Calculations on In2GaAl3N6 (Cm) with PBEsol yield an average volume per atom of 12 Å³ per atom.

Measurements on CoSi2 (Fm-3m) at ambient pressure find a volume of 12.87 Å³/atom (diffraction). Calculations on fluorite-type CoSi2 (No. 225) (at 10 GPa) with r2SCAN yield an average volume per atom of 12 Å³ per atom.

Measurements on unstrained HfSi (Pnma) find a volume of 16.97 Å³/atom (diffraction). With SevenNet-0 (machine-learned potential), we obtain for FeB-type HfSi (Pnma) (-0.5% uniaxial strain along [100]) an average volume per atom of 17 Å³ per atom.

Calculations on SrZr3O6 (No. 155) (at 15 GPa) with PBEsol yield an average volume per atom of 12 Å³ per atom.

With r2SCAN, we obtain for Ta2V3CN4 (No. 156) an average volume per atom of 10 Å³ per atom.

Calculations on Cu2In2Se3S (No. 5) (+1.6% uniaxial strain along [010]) with SevenNet-l3i5+D3(BJ) (machine-learned potential) yield an average volume per atom of 24 Å³ per atom.

As measured, unstrained AuTe2Cl (Cmcm) has a volume of 26.16 Å³/atom (diffraction). With PET-OMat-S (machine-learned potential), we obtain for AuTe2Cl (Cmcm) (-0.5% uniaxial strain along [100]) an average volume per atom of 28 Å³ per atom.

With GFN1-xTB (tight binding), we obtain for In3Ga2PAs4 (R3m) an average volume per atom of 25 Å³ per atom.

As measured, unstrained Li2PdO2 (Immm) has a volume of 10.41 Å³/atom (diffraction). Calculations on Li2PdO2 (No. 71) (+3% biaxial strain in the (100) plane) with RPBE yield an average volume per atom of 12 Å³ per atom.

Calculations on MoWAl (No. 107) with PET-OMat-S (machine-learned potential) yield an average volume per atom of 16 Å³ per atom.

Calculations on Lu5Sn3 (No. 193) with PET-OMat-S (machine-learned potential) yield an average volume per atom of 27 Å³ per atom.

Calculations on W2Mo2Se7Te (Pm) (+1.5% biaxial strain in the (100) plane) with rev-vdW-DF2 yield an average volume per atom of 22 Å³ per atom.

Calculations on ScGaN2 (No. 123) (+0.8% uniaxial strain along [110]) with optB88-vdW yield an average volume per atom of 11 Å³ per atom.

In experiments on Te (P3121), the volume is 33.99 Å³/atom (diffraction). Calculations on Te (P3121) with PBEsol yield an average volume per atom of 32 Å³ per atom.

When Sb (R-3m) is measured, the volume is 29.99 Å³/atom (78 K, diffraction). Calculations on bcc Sb with r2SCAN yield an average volume per atom of 27 Å³ per atom.

Calculations on PTaO4 (No. 65) with r2SCAN yield an average volume per atom of 9 Å³ per atom.